## BaCaSb4O12 in P-31m, -1.6% biaxial strain in the (0001) plane
GGA-PBEsol results
average volume per atom: 14.4 Å3/atom

## Ge3 O9 Sb2, 2D sheet, uniaxial ΔL/L$_{0}$ = +1% along the in-plane direction orthogonal to a shortest lattice vector
GGA-PBEsol results
E$_{vac}$ − E$_{CBM}$: 2.38 eV

## Se1 Ta3 Te5 in Cm
GGA-PBE results
enthalpy of formation: -0.31 eV/atom

## WMo3Te8 in P-6m2, +2% uniaxial strain along [0001]
HSE06@PBE results
calculated direct gap E$_{g}$,dir: 1.501 eV

## As3 Re1 Ta1 in Cm
SevenNet-l3i5 (machine-learned potential) results
lowest zone-center optical phonon frequency (negative if imaginary): 66.32 1/cm

## alpha-trisilicon tetranitride in P31c, -1.6% [11$\bar{2}$0] uniaxial strain
PET-OMat-S (machine-learned potential) results
average volume per atom: 10.6 Å3/atom
experiment: unstrained Si3N4 (P31c): volume 10.49 Å³/atom (diffraction)

## Mn2 Te3 in R$\bar{3}$c
WC results
electronic density of states near the Fermi level (within about 0.2 eV): 0.743 states/eV per atom
maximum local spin moment: 2.760 μB

## TiSiC2 in P3m1, +4.5% uniaxial strain along [1-100], other dimensions held
r²SCAN results
mean nearest-neighbour (NN) spacing: 1.956 Å
shortest bond length from Si to its first coordination sphere: 1.902 Å
longest Si–neighbour distance in the first coordination sphere: 2.009 Å

## Al1 As2 Ga2 P1 in Imm2
MACE-MPA-0+D3(BJ) (machine-learned potential) results
average volume per atom: 21.9 Å3/atom

## WMo3S3Se5 in P3m1, -3.6% biaxial strain in the (0001) plane
GFN1-xTB (tight binding) results
remark: doubtful: it relaxed to a cell whose proportions differ from the given one's by over 8%
hole effective mass (harmonic mean over directions): 1.042 m_0
E$_{strain}$: 28.76 meV/atom
mean biaxial stress (tension positive): -7.207 GPa

## Sr2GeMnO6 in P-3m1
GGA-PBEsol results
remark: not the ground state
average volume per atom: 12.4 Å3/atom

## S7 Se1 Sn1 W3 in P3m1, fixed W$_{3}$VS$_{7}$Se cell
GGA-PBEsol results
electronic density of states near the Fermi level (within about 0.4 eV): 0.133 states/eV per atom

## zinc aluminate in Fd$\bar{3}$m, fixed ZnGa$_{2}$O$_{4}$ cell
GGA-PBEsol results
mean nearest-neighbour (NN) spacing: 1.976 Å
avg. NN distance at the Al site (6 neighbors): 1.969 Å

## Mn6 Mo1 O12 in R$\bar{3}$
PBE+U results
maximum local spin moment: 3.990 μB

## As1 Au1 Co1 in P$\bar{6}$2m, P = 2.5 GPa
GGA-PBEsol results
average volume per atom: 14.7 Å3/atom

## MgHg3SeTe3 in P4/mmm
SCAN results
electronic density of states near the Fermi level (within about 0.2 eV): 0.417 states/eV per atom

## Al1 In1 Se3 in P6$_{3}$/mmc
PET-OMAD-S (machine-learned potential) results
isotropic shear modulus μ (Hill approximation): 20.90 GPa
VRH-averaged elastic modulus E: 56.74 GPa
C11: 89.19 GPa
C12: 71.42 GPa
C13: 37.94 GPa
C33: 124.4 GPa

## Ge2 Pb3 Se5 in R$\bar{3}$m, P = 2 GPa
GGA-PBEsol results
lattice parameter a: 4.096 Å
cell parameter along the c axis: 50.89 Å
density: 7.829 g/cm³
mean nearest-neighbour (NN) spacing: 2.871 Å
shortest bond length from Se to its first coordination sphere: 2.790 Å
longest Se–neighbour distance in the first coordination sphere: 3.000 Å

## Mg2CoO3 in Immm
PBE+U results
maximum local spin moment: 2.670 μB

## fluorite-type scandium(II) hydride in Fm$\bar{3}$m, +2% isotropic strain within the (001) plane
GGA-PBEsol results
electronic density of states near the Fermi level (within about 0.2 eV): 0.241 states/eV per atom
mean Fermi velocity ⟨v$_{F}$⟩: 5.544 10⁵ m/s
E$_{strain}$: 3.892 meV/atom
mean biaxial stress (tension positive): 3.590 GPa

## MnO in I-4m2, on the lattice of CoO
GGA-PBE results
maximum local spin moment: 3.910 μB
experiment: unstrained MnO (Fm-3m): ordered moment 4.79 μB (for Mn)

## Ni3Ag3Al2 in R3m, at 20 GPa
GGA-PBEsol results
electronic density of states near the Fermi level (within about 0.2 eV): 0.466 states/eV per atom

## Li1 Pt6 Zn1 in P4/mmm
r²SCAN results
enthalpy of formation: -0.40 eV/atom

## anti-Ruddlesden-Popper Ca$_{4}$Sb$_{2}$O
LAK results
calculated direct gap E$_{g}$,dir: 1.561 eV

## GeSn7 in P-43m, +1.6% uniaxial strain along [110]
r²SCAN results
density: 5.525 g/cm³
mean nearest-neighbour (NN) spacing: 2.756 Å
shortest bond length from Ge to its first coordination sphere: 2.705 Å
longest Ge–neighbour distance in the first coordination sphere: 2.718 Å
average transverse strain: -0.394 %

## Mo1 Se1 Te1 in P$\bar{3}$m1, +1% isotropic strain within the (0001) plane
PBE+D3(BJ) results
calculated E$_{gap}$: 0.30 eV

## Bi1 Na6 Sb1 in P$\bar{6}$m2
PET-MAD-S 1.6 (machine-learned potential) results
average volume per atom: 29.9 Å3/atom

## ordered Sn$_{0.2}$Si$_{0.8}$ in R3m, -2.4% isotropic strain within the (0001) plane
SevenNet-0 (machine-learned potential) results
average volume per atom: 22.1 Å3/atom

## Ni1 Pt1 in R$\bar{3}$m
MACE-MPA-0 (machine-learned potential) results
average volume per atom: 13.6 Å3/atom

## beta-GaSe in P63/mmc, -2.25% biaxial strain in the (0001) plane
LDA results
average volume per atom: 23.1 Å3/atom
experiment: unstrained GaSe (P63/mmc): volume 24.13 Å³/atom (diffraction)

## Bi2 Ge2 Te5 in Cm
GGA-PBE results
enthalpy of formation: -0.11 eV/atom
experiment: Bi2 Ge2 Te5 (P-3m1): formation enthalpy -210 kJ/mol (powder, 298 K, EMF of concentration cells)

## Nb1 O6 Sr2 Ti1 in P4/mmm
r²SCAN results
electronic density of states near the Fermi level (within about 0.2 eV): 0.200 states/eV per atom